{"formula": "Co2 Fe2 Ni1", "sg": "C2/m, no. 12", "case": "under an applied pressure of 5 GPa", "xc": "EAM (force field)", "atomic volume [Å^3/atom]": 10.9}
{"formula": "La1 Lu1 O3", "sg": "P3m1, no. 156", "xc": "PBEsol", "atomic volume [Å^3/atom]": 14.3}
{"formula": "Cl2 Cs1 Cu1", "sg": "Cmcm, no. 63", "xc": "PBEsol", "atomic volume [Å^3/atom]": 25.7}
{"formula": "NaCl-type HfC", "case": "under an applied pressure of 15 GPa", "xc": "MACE-MPA-0 (machine-learned potential)", "atomic volume [Å^3/atom]": 12.0}
{"formula": "Ag2 In2 Sn1", "sg": "Cm, no. 8", "case": "(100) plane strained biaxially by +1%", "xc": "PBE", "atomic volume [Å^3/atom]": 23.1}
{"formula": "Eu1 Sb2 Si1", "sg": "P3m1, no. 156", "xc": "MACE-MPA-0 (machine-learned potential)", "atomic volume [Å^3/atom]": 33.6}
{"formula": "O6 Ti1 Zn2 Zr1", "sg": "R3, no. 146", "xc": "MACE-MPA-0 (machine-learned potential)", "atomic volume [Å^3/atom]": 11.4}
{"formula": "Al1 Bi1 O3", "sg": "P6_3/mmc, no. 194", "xc": "PBE", "atomic volume [Å^3/atom]": 13.2}
{"formula": "ordered In0.75Ga0.25N", "sg": "Pm-3m, no. 221", "xc": "PET-OMAD-S (machine-learned potential)", "atomic volume [Å^3/atom]": 11.9}
{"formula": "Co1 Ho1 In4 Rh1", "sg": "Pnma, no. 62", "xc": "PBE", "atomic volume [Å^3/atom]": 20.6}
{"formula": "C4 Si3 W1", "sg": "P3m1, no. 156", "case": "(0001) plane strained biaxially by +1.5%", "xc": "SevenNet-0 (machine-learned potential)", "atomic volume [Å^3/atom]": 11.2}
{"formula": "B2 VFe", "experimental value": "volume = 12.32 Å³/atom (diffraction)", "xc": "r²SCAN", "remark": "doubtful", "atomic volume [Å^3/atom]": 12.9}
{"formula": "A15 Nb3Pb", "sg": "Pm-3n, no. 223", "experimental value": "volume = 18.30 Å³/atom (diffraction)", "xc": "PBE", "atomic volume [Å^3/atom]": 19.3}
{"formula": "Al3 Co1 Pt1 Rh1", "sg": "P4mm, no. 99", "xc": "PBE", "atomic volume [Å^3/atom]": 13.3}
{"formula": "ordered W0.5Mo0.5Te2", "sg": "Cm, no. 8", "xc": "LDA", "atomic volume [Å^3/atom]": 24.6}
{"formula": "Hf1 S8 Si2 Zr1", "sg": "I-4m2, no. 119", "xc": "PBE", "atomic volume [Å^3/atom]": 21.2}
{"formula": "In3 N6 Sc2 Y1", "sg": "Cm, no. 8", "case": "(001) plane strained biaxially by +2.4%", "xc": "PBE", "atomic volume [Å^3/atom]": 13.2}
{"formula": "Al3 B5 N8", "sg": "Cm, no. 8", "xc": "r²SCAN", "atomic volume [Å^3/atom]": 7.5}
{"formula": "ordered W0.25Mo0.75Se2", "sg": "Pmm2, no. 25", "case": "+2.25% strain applied along the [100] axis", "xc": "rev-vdW-DF2", "atomic volume [Å^3/atom]": 20.8}
{"formula": "B4 C4 Sc1 Sr1", "sg": "P4/m, no. 83", "xc": "PBEsol", "atomic volume [Å^3/atom]": 10.2}
{"formula": "Ga2 In2 S1 Se3", "sg": "P3m1, no. 156", "xc": "r²SCAN+D4", "atomic volume [Å^3/atom]": 26.3}
{"formula": "C2 F1 Sc3", "sg": "P-3m1, no. 164", "case": "17% unlike-species pairs, P3m1 ordering", "xc": "r²SCAN", "atomic volume [Å^3/atom]": 13.4}
{"formula": "Fe6CoNi5", "sg": "P4/mmm", "case": "+3% biaxial strain in the (001) plane", "xc": "MACE-MPA-0 (machine-learned potential)", "atomic volume [Å^3/atom]": 11.7}
{"formula": "O6 Sn1 Sr2 Zr1", "sg": "P4/mcc, no. 124", "xc": "MACE-MPA-0 (machine-learned potential)", "atomic volume [Å^3/atom]": 14.1}